Simulation summary

Q: What does DFT-PBEsol give for cubic Cs2InCrBr6 in Fm-3m, No. 225 (remark: not the ground state)?
A: The maximum local spin moment is 2.918 Bohr magnetons.

Task: estimate the rev-vdW-DF2 result for the point defect Ir_Si in tetragonal FeSi2 in P4/mmm, No. 123 (1 out of 16) (remark: doubtful: it includes the strain energy of another functional's geometry).
Answer: substitution energy E_sub 0.53 eV

Task: estimate the r2SCAN+SOC result for the (001) surface of Au2Cu in I4/mmm (21.9 Å film).
Answer: WF 5.01 eV

Task: estimate the DFT-PBEsol result for Pb substituting for Al (next to 6 Al and 6 Ga) in Ga2Al3 in R-3m (1 in 21).
Answer: density of electronic states g(E) within roughly 0.4 eV on either side of the Fermi level 0.377 states/eV per atom

Task: estimate the hybrid DFT (HSE06) result for the monoclinic Cu2CdGeS3Se (010) surface in Cm, No. 8 (11.7 Å thin film).
Answer: average nearest-neighbor distance ⟨d_NN⟩ 2.279 Å, film thickness (nucleus to nucleus) 11.84 Å and minimum distance between any two atoms 2.134 Å

Q: What does AM05 give for the point defect Bi_Te (site 3 of 7) in monoclinic Cd2Hg3Zn2Te7 in Cm, No. 8 (1 out of 21) (remark: doubtful: it includes the strain energy of another functional's geometry)?
A: The substitution energy E_sub is 1.50 eV.

Task: estimate the DFT-PBEsol result for cubic VAuNi4 in F-43m, No. 216 (remark: doubtful: the average over energy may be far from the value at the Fermi level itself, and can even change the other way).
Answer: density of electronic states g(E) within roughly 0.4 eV on either side of the Fermi level 1.165 states/eV per atom

Task: estimate the r2SCAN+D3(BJ)-ATM result for Sc2CuS in Cmcm.
Answer: density of electronic states g(E) within roughly 0.2 eV on either side of the Fermi level 0.486 states/eV per atom

Q: What does DFT (LDA) give for the point defect As_Te in tetragonal Ra2TeF2 in I4/mmm, No. 139 (1 out of 5)?
A: The total magnetic moment per cell is 1 Bohr magnetons and the maximum local spin moment is 0.583 Bohr magnetons.

Q: What does DFT (r2SCAN) give for the point defect Sb_Ge (4-fold site) in tetragonal Sr2ScIr4Ge3 in P-4m2, No. 115 (1 out of 12)?
A: The density of electronic states g(E) within roughly 0.4 eV on either side of the Fermi level is 0.345 states/eV per atom.

Task: estimate the DFT (r2SCAN) result for the point defect Mo_Ta in cubic Mg4AlTaO8 in F-43m, No. 216 (1 out of 4).
Answer: total magnetic moment per cell 1 Bohr magnetons

Q: What does rVV10 give for the point defect Zr_Hf^{×} (site 4 of 4) in trigonal Hf4ZrS8Te2 in P3m1, No. 156 (45-atom host supercell) (remark: doubtful)?
A: The density of electronic states g(E) within roughly 0.4 eV on either side of the Fermi level is 0.259 states/eV per atom.

Task: estimate the DFT (r2SCAN) result for orthorhombic LaSO in Cmce, No. 64.
Answer: volume per atom 19.5 A^3/atom
As measured, it has a volume of 19.43 Å³/atom (diffraction).

Q: What does r2SCAN+D3(BJ) give for Rb4SSe in P4/mmm?
A: The formation energy from the elements is -1.28 eV/atom.

Task: estimate the MS0 result for the tetragonal Sr2Sb2Te (101) surface in I4/mmm, No. 139 (4.2 Å thin film) (remark: doubtful: it includes the strain energy of another functional's geometry).
Answer: surface energy γ 0.38 J m⁻²

Q: What does r2SCAN+rVV10 give for C substituting for In in beta-InSe in P63/mmc (1 in 16)?
A: The substitution energy E_sub is 5.49 eV.